Computed values

Calculations on AlNH2 (Cm) with HSE06+D3(BJ) yield a mean atomic volume of 9.5 Å3/atom.
With HSE03, we obtain for L12 GaFe₃ ((001) plane strained biaxially by +2%) a mean atomic volume of 12.8 Å3/atom. When unstrained GaFe3 (Pm-3m) is measured, the volume is 12.45 Å³/atom (diffraction).
Calculations on ZnCdMgS₃ (Cm, #8) with PET-OMAD-S (machine-learned potential) yield a mean atomic volume of 22.0 Å3/atom.
With optB88-vdW, we obtain for Ag₂BaSiSe₄ (I4̄2m, #121) a mean atomic volume of 27.1 Å3/atom.
With r2SCAN+SOC, we obtain for RbCd5 (P6/mmm) a mean atomic volume of 27.3 Å3/atom.
With CAM-B3LYP, we obtain for GaOsNbCa (F4̄3m, #216) a mean atomic volume of 16.9 Å3/atom.
With r2SCAN+SOC, we obtain for PdSbAs (Pmn2₁, #31) a mean atomic volume of 21.3 Å3/atom.
With MACE-MPA-0 (machine-learned potential), we obtain for Ta3Ru4Cu (Pmmm) a mean atomic volume of 15.2 Å3/atom.
With PBEsol, we obtain for Pd₃Ga₃Nb₂ (C222, #21) a mean atomic volume of 15.3 Å3/atom.
Calculations on NiCo (R3̄m, #166) with r2SCAN yield a mean atomic volume of 10.6 Å3/atom.
Calculations on HfTe (P-6m2) (at 4 GPa) with TM yield a mean atomic volume of 21.9 Å3/atom.
With r2SCAN, we obtain for CaPdRuSiGe (C2221) a mean atomic volume of 17.5 Å3/atom.
With r2SCAN+rVV10, we obtain for PNO2F6 (C2/m) (at 2 GPa) a mean atomic volume of 10.6 Å3/atom.
With EAM (force field), we obtain for TiNi4Pt (F-43m) a mean atomic volume of 12.3 Å3/atom.
Calculations on Al₅Rh (P6̄2m, #189) with PBEsol yield a mean atomic volume of 15.0 Å3/atom.
Calculations on Ge2N2O (Cmc21) with PET-MAD-S 1.6 (machine-learned potential) yield a mean atomic volume of 13.8 Å3/atom. When it is measured, the volume is 13.68 Å³/atom (diffraction).
Calculations on AlBP₂ (P3m1, #156) with PBEsol+D3(BJ) yield a mean atomic volume of 15.4 Å3/atom.
With r2SCAN, we obtain for Co₃Si (P6₃/mmc, #194) a mean atomic volume of 10.1 Å3/atom.
With PET-OMAD-S (machine-learned potential), we obtain for In₃Ni₃Rh₃ScY₂ (Imm2, #44) ((010) plane strained biaxially by +1%) a mean atomic volume of 16.8 Å3/atom.
With optB88-vdW, we obtain for 3R-CuYO₂ a mean atomic volume of 15.5 Å3/atom.
With r2SCAN, we obtain for calcium trisulfide (CaS₃) (Aea2, #41) a mean atomic volume of 22.4 Å3/atom.
Calculations on AgPtW (P4/nmm, #129) ((001) plane strained biaxially by +1.2%) with r2SCAN yield a mean atomic volume of 16.2 Å3/atom.
Calculations on SnCd₂Cs₂Te₄ (C2/m, #12) with PBEsol yield a mean atomic volume of 36.8 Å3/atom.
Calculations on Ta5Si (R-3m) with OFR2 yield a mean atomic volume of 17.4 Å3/atom.
Calculations on Zn₃MgNa₂KRbP₄ (Cm, #8) with r2SCAN+D4 yield a mean atomic volume of 22.3 Å3/atom.
With LDA, we obtain for PdBaP (P6₃/mmc, #194) a mean atomic volume of 23.1 Å3/atom.
Calculations on Zr₂Hf₂S₃Se₅ (P3m1, #156) ((0001) plane strained biaxially by +3%) with HSE06+D3(BJ) yield a mean atomic volume of 23.9 Å3/atom.
Calculations on ZrNiCuAl (P-3m1) with WC yield a mean atomic volume of 14.7 Å3/atom.
With HSE12, we obtain for RbPCl₆ (C2/m, #12) a mean atomic volume of 30.4 Å3/atom.
Calculations on PtRhZr (P6₃/mmc, #194) with OFR2 yield a mean atomic volume of 16.3 Å3/atom.
Calculations on GaMg₃La₄ (R3̄m, #166) (under an applied pressure of 3 GPa) with HSE06 yield a mean atomic volume of 28.1 Å3/atom.
Calculations on PbCuNi₂ (I4/mmm, #139) with r2SCAN yield a mean atomic volume of 13.7 Å3/atom.